SiC in #44 by PBE -> compression modulus 183 GPa [observed: SiC (β (3C), F-43m): bulk modulus = 225 GPa (298 K, from elastic constants)]
HfMoS$_{4}$ in #187 by PBE+D3(BJ) -> compression modulus 52 GPa
inverse spinel Mg$_{2}$SnO$_{4}$ in #74 by PET-OMat-S (machine-learned potential) -> compression modulus 130 GPa
YScGa2N4 in R-3m by PBEsol -> compression modulus 201 GPa
ZnWO$_{4}$ in #216, in the ZnTeO$_{4}$ lattice by MACE-MPA-0+D3(BJ) (machine-learned potential) -> compression modulus 53 GPa [observed: ZnWO4 (wolframite, P2/c): bulk modulus = 145 GPa (powder, high-pressure x-ray diffraction)]
InGaScAs$_{3}$ in #107 by MACE-MPA-0 (machine-learned potential) -> compression modulus 56 GPa
NaBaF$_{3}$ in #221 by PBEsol -> compression modulus 62 GPa
MgZr$_{2}$N$_{3}$I in #123 by PBEsol -> compression modulus 113 GPa
Ba$_{2}$YNbO$_{6}$ in #123 by SevenNet-l3i5 (machine-learned potential) -> compression modulus 128 GPa
Co$_{5}$Ag$_{6}$Au in #156 by EAM (force field) -> compression modulus 142 GPa
B2 IrAl in Pm-3m by PET-OMAD-S (machine-learned potential) -> compression modulus 227 GPa
Pb$_{2}$HfTiO$_{6}$ in #99 by SevenNet-0 (machine-learned potential) -> compression modulus 100 GPa